Vanadium-site cobalt in CsCl-type VRu (1 in 16) was studied in GGA-PBEsol, where its electronic DOS in a window of about ±0.4 eV centered on the Fermi energy equals 1.314 states/eV per atom, its DOS spin polarization near E_F equals -7.74 %, its net μ_spin per cell equals 0.296 μB and its maximum atom-resolved spin moment equals 1.145 μB.
A neutral lanthanum monovacancy (7-fold site) in La3Zn2Sn2 (Immm, #71) (35-atom cell) was studied in N12, where its electronic DOS in a window of about ±0.4 eV centered on the Fermi energy equals 0.959 states/eV per atom.
KLuO2 (11-20) (R-3m, #166) (5.0 Å film) was studied in r²SCAN, where its ionization energy equals 3.5 eV.
Within vdW-DF-cx, titanium-site tantalum in TiMo2Si2C5 (R3m, #160) (1 in 4) is found to have an electronic DOS in a window of about ±0.4 eV centered on the Fermi energy of 0.373 states/eV per atom.
Within r²SCAN+rVV10, a two-dimensional crystal of TiSe2 (P6_3/mmc, #194) (2 layers) is found to have a theoretical band gap E_g of 0.0 eV. Experiment gives TiSe2 (normal phase, 3 trilayers, P-3m1) a band gap of 0.04 eV (few layers, film, 3 layers, 300 K, ARPES lineshape fitting).
O substituting for N (site 4 of 7) in Hf4Zr2TiN7 (R3m) (4.76% O) was studied in HSE, where its electronic DOS in a window of about ±0.4 eV centered on the Fermi energy equals 0.278 states/eV per atom.
A neutral Li interstitial in LuPO4 (I41/a) (24-atom cell) was studied in GGA-PBEsol, where its net μ_spin per cell equals 1 μB and its maximum atom-resolved spin moment equals 0.118 μB.
A neutral barium monovacancy in Na3Ba3PBi2 (P31m, #157) (27-atom cell) was studied in r²SCAN+D3(BJ), where its theoretical largest eigenvalue gap in the neighborhood of the Fermi level equals 1.049 eV and its theoretical energy separation between the highest filled and lowest empty states equals 0.000 eV.
Within HSE, a neutral gallium interstitial in La5Pd2Ga (Fmmm, #69) (32-atom cell) is found to have an electronic DOS in a window of about ±0.4 eV centered on the Fermi energy of 0.773 states/eV per atom.
Within r²SCAN, a slab cut parallel to the (001) plane of Au6Ag5In (about 12 Å thick ({110} on the underlying tetragonal axes), with Hg for the outermost Au) (remark: doubtful) is found to have a vacuum work function of 4.4 eV.
ordered Ba0.5Sr0.5RuO3 (I-42m, #121) was studied in HSE, where its electronic DOS in a window of about ±0.2 eV centered on the Fermi energy equals 0.179 states/eV per atom, its DOS spin polarization near E_F equals -98.95 % and its maximum atom-resolved spin moment equals 1.253 μB.
Within PBEsol+D3(BJ)+U, Eu2Zn4Si3Ge (Amm2) is found to have a magnetic moment of 1.4 μB per atom.
Within HISS, ordered Cd0.25Zn0.75Se0.5Te0.5 (11-20) (R3m, #160) (10.5 Å film) is found to have a theoretical minimum direct band gap of 2.662 eV.
Within r²SCAN, Ag2HgSiSe2Te2 (C2, #5) is found to have a volume of 29 Å³ per atom.
Within PET-OMat-S (machine-learned potential), Tl2HfCl4IBr (Cm, #8) (remark: doubtful: it relaxed to a cell whose proportions differ from the given one's by over 8%) is found to have a bulk modulus of 5 GPa.
W6IrCo (Pm-3, #200) was studied in r²SCAN+rVV10, where its electronic DOS in a window of about ±0.4 eV centered on the Fermi energy equals 0.885 states/eV per atom, its DOS spin polarization near E_F equals -5.21 % and its maximum atom-resolved spin moment equals 1.712 μB.
Within r²SCAN, In3AsS2 (001) (Immm, #71) (11.9 Å film) is found to have a mean nearest-neighbour distance of 2.698 Å, a z_max − z_min of the slab's atomic positions of 9.907 Å and a smallest interatomic separation of 2.604 Å.
Within GGA-PBEsol, La2Fe2CoPtB4 (C222) (remark: doubtful: it relaxed to a cell whose proportions differ from the given one's by over 8%) is found to have a volume of 14 Å³ per atom.
Within HISS, a slab cut parallel to the (001) plane of Y2O3 (about 13 Å thick, with Gd for the outermost Y) is found to have a maximum atom-resolved spin moment of 6.868 μB.
Within DFT-LDA, the (100) surface of HfO2 (C2/m) (5.2 Å film) (remark: doubtful: it includes the strain energy of another functional's geometry) is found to have a surface energy σ of 1.3 J/m².
A neutral zirconium-on-bromine antisite defect in ordered ZrBr1.5Cl1.5 (P-62m, #189) (24-atom cell, from the pure elements) was studied in r²SCAN+D3(BJ), where its ΔE_f equals 5.5 eV.
Within HSE06+D3(BJ), a two-dimensional crystal of HfTaSe (P4/nmm, #129) (3 layers) is found to have an electronic DOS in a window of about ±0.2 eV centered on the Fermi energy of 0.457 states/eV per atom.
A neutral phosphorus-on-aluminum antisite defect in AlB3PAs3 (Pm, #6) (32-atom cell) was studied in r²SCAN, where its electronic DOS in a window of about ±0.4 eV centered on the Fermi energy equals 0.083 states/eV per atom.
Within BEEF-vdW, Ti3Cu2Al4 (001) (C2/m, #12) (13.5 Å film) is found to have an electronic DOS in a window of about ±0.2 eV centered on the Fermi energy of 0.590 states/eV per atom.